DFT results

Calculations on GaNi2P (P21/c) with DFT-PBEsol yield a lowest zone-center optical phonon frequency (negative if imaginary) of 106.1 cm⁻¹.
Calculations on TiTaIr2Co4 (Pmm2) with PBEsol+DMFT yield a largest paramagnetic-state d-shell local moment at long times of 0.277 μ_B, a largest equal-time local magnetic moment of any d shell of 1.579 μ_B and a quasiparticle mass enhancement of 1.407.
With DFT-PBEsol, we obtain for FeTlSe2(100) (C2/m) (15.4 Å film) (remark: not the ground state; doubtful) a mean nearest-neighbor separation of 2.428 Å, a vertical distance between the film's topmost and bottommost nuclei of 14.00 Å and a shortest interatomic distance of 2.225 Å.
With r2SCAN+SOC, we obtain for AgScGe(11-20) (P-6m2) (8.6 Å film) an average DOS within approximately ±0.2 eV of the Fermi level of 0.503 states/eV per atom.
With vdW-DF-cx, we obtain for VY2AsO8(100) (I-4m2) (3.5 Å film) an ionization potential (IP) of 7.2 eV.
Calculations on BaCa4Te5 (C2/m) with DFT (r2SCAN) (remark: doubtful) yield an average electron effective mass of 0.38 m_e.
With DFT-PBEsol, we obtain for Nb substituting for Si in alpha-cristobalite SiO2 (P41212) (6.25% Nb) a total spin magnetic moment of the cell of 1 μ_B and a maximum atom-resolved spin moment of 0.472 μ_B.
Calculations on BiSnBa2O6 (Fm-3m) with TPSS yield a mean atomic volume of 16 Å3/atom.
Calculations on LaAcS4(010) (Cm) (7.7 Å film) with DFT (r2SCAN) yield a calculated E_gap of 1.8 eV.
With DFT (LDA), we obtain for Ir4Ti4Zr5(110) (I4/m) (14.9 Å film) (remark: doubtful: it includes the strain energy of another functional's geometry) an E_surf of 2.6 J/m2.
Calculations on LaInZnTe3 (P21/m) with DFT-PBEsol yield a shortest interatomic distance of 2.643 Å.
With optB88-vdW, we obtain for the point defect Hf_W in Ru2W (C2/c) (1 in 16) an average DOS within approximately ±0.4 eV of the Fermi level of 0.809 states/eV per atom.
Calculations on normal spinel SnMg2O4 (Fd-3m) with rigid-ion Morse (force field) yield a Voigt–Reuss–Hill shear modulus of 49.04 GPa, an E_VRH of 132.5 GPa, a C11 of 173.5 GPa, a C12 of 135.9 GPa, a C44 of 91.14 GPa and a ν_VRH of 0.351.
Calculations on IrRu(001) (Pmma) (4.7 Å film) with r2SCAN+rVV10 (remark: doubtful) yield an average DOS within approximately ±0.2 eV of the Fermi level of 1.047 states/eV per atom.
With MACE-MPA-0 (machine-learned potential), we obtain for the point defect V_Zr^0 (site 1 of 2) in Zr3La4O12 (R-3) (38-atom cell, from the pure elements) a formation energy of 13.9 eV.
With MS0, we obtain for PtRuTa2(100) (I4/mmm) (8.1 Å film) an E_vac − E_F of 4.6 eV.
Calculations on the (101) surface of RuRh4Al5 (P4/mmm) (8.7 Å film) with optPBE-vdW yield an E_vac − E_F of 4.2 eV.
With DFT-PBEsol, we obtain for TaNO(001) (C2/m) (12.8 Å film) an E_surf of 1.3 J/m2.
Calculations on CrKCs2Br6 (Fm-3m) with r2SCAN+rVV10 (remark: doubtful) yield a directionally averaged hole effective mass (harmonic mean) of 1.756 m_e.
With DFT (r2SCAN), we obtain for the point defect Mn_Mo (next to 8 Mo) in Mo3W (Fm-3m) (1 in 24) (remark: doubtful: the k-mesh, or the interpolation on it, may be too coarse) a per-atom volume change ΔV/V_0 of -0.394 %.
With hybrid DFT (HSE06), we obtain for the (101) surface of RaFAt (P4/nmm) (8.3 Å film) a calculated E_gap of 3.2 eV.
Calculations on Ti3NbAl8 (Cm) with MS-PBEl (remark: doubtful: it includes the strain energy of another functional's geometry) yield an enthalpy of mixing ΔH_mix from the Cmmm end members TiAl2 and NbAl2 of -5.815 meV atom⁻¹.
With r2SCAN+rVV10, we obtain for the point defect Mn_Rh in Cu2RhSc (P4/mmm) (1 in 8) an average DOS within approximately ±0.4 eV of the Fermi level of 0.263 states/eV per atom, a spin polarization around the Fermi energy of -16.19 %, a total spin magnetic moment of the cell of 2.176 μ_B and a maximum atom-resolved spin moment of 3.288 μ_B.
With DFT (LDA), we obtain for GaCoFeZr (F-43m) an average DOS within approximately ±0.4 eV of the Fermi level of 0.576 states/eV per atom.
Calculations on Zr4Se3Te5 (Pm) with rev-vdW-DF2 yield a formation energy per atom of -1.1 eV per atom.
Calculations on Mo2WVSi8(010) (Cmm2) (11.7 Å film) with hybrid DFT (HSE06) yield an average DOS within approximately ±0.2 eV of the Fermi level of 0.362 states/eV per atom.
Calculations on HfCuNS (R-3m) with hybrid DFT (HSE06) yield a calculated largest E_g near the Fermi energy of 1.867 eV and a calculated energy gap between occupied and unoccupied states of 1.867 eV.
With HISS, we obtain for ZnMgO2(100) (P4/nmm) (6.0 Å film) a calculated E_gap of 3.2 eV. As measured, ZnMgO2 (alloy, P63mc) has a band gap of 4.5 eV (film).
Calculations on RhAsS(110) (P213) (4.1 Å film) with r2SCAN+D3(BJ)-ATM yield a calculated E_g (direct) of 0.325 eV.
Calculations on a two-dimensional crystal of In2Zn2S5 (R3m) (1 layer) with r2SCAN+D3(BJ) (remark: doubtful) yield an E_vac − E_F of 3.6 eV.
Calculations on the (311) surface of Pd (Fm-3m) (5.8 Å film) with DFT (r2SCAN) yield an E_vac − E_F of 4.9 eV. In the lab, Pd (Fm-3m) shows a work function of 5.12 eV (given as minus the chemical potential of the bulk metal).
Calculations on the point defect In_Sr^0 (site 1 of 2) in In12ScSr3 (P4/mmm) (32-atom cell, from the pure elements) with DFT (r2SCAN) (remark: doubtful) yield a formation energy of 1.8 eV.